At the HSE06@PBE level, As2K4Zn (R-3m) shows a calculated Eg of 1.39 eV. According to r²SCAN, SnPtS2Se2 (P3m1) (+1.12% shear strain between [11-20] and [0001]) has a calculated Eg of 0.22 eV. At the HSE06@PBE level, a sheet of Ga2SeS shows a calculated Eg of 3.19 eV. According to LDA, Co3MoRu3Ti (P4mm) has a calculated Eg of 0.00 eV. At the GGA-PBE level, Ag4CuInSn2 (Pm) (-3% (010) biaxial strain, out-of-plane dimension fixed) shows a calculated Eg of 0.00 eV. At the rSCAN level, Ag2Cu2Al (R3m) (+2.4% uniaxial strain along [0001]) shows a calculated Eg of 0.00 eV. According to SCAN, Cr3Si-type Nb3Pt (under biaxial strain of +3% in the (111) plane) has a calculated Eg of 0.00 eV. Experimentally, unstrained Nb3Pt (A15, Pm-3n) has a band gap of 0 eV (a metal, no gap). At the GGA-PBE level, Hg2STe2Zn (Imm2) shows a calculated Eg of 0.00 eV. According to HSE06@PBE, fergusonite lanthanum orthoniobate (C2/c) (under biaxial strain of +1% in the (010) plane) has a calculated Eg of 5.61 eV. Experiment gives LaNbO4 (C2/c) an optical gap of 4.35 eV (from a fit that allows for excitons, at an unstated temperature, by diffuse reflectance, on a powder). According to HSE06, LuO7ScSi2 (C2/c) (ordered C2 structure with 33% unlike-atom pairs) (remark: doubtful: a label or description may not fit the structure that was computed) has a calculated Eg of 6.48 eV. At the GGA-PBEsol level, HgZn3S2Te2 (P3m1) (-1.5% biaxial strain in the (0001) plane) shows a calculated Eg of 0.00 eV. According to LDA (VWN), SiTeZn3 (Pmmm) has a calculated Eg of 0.00 eV.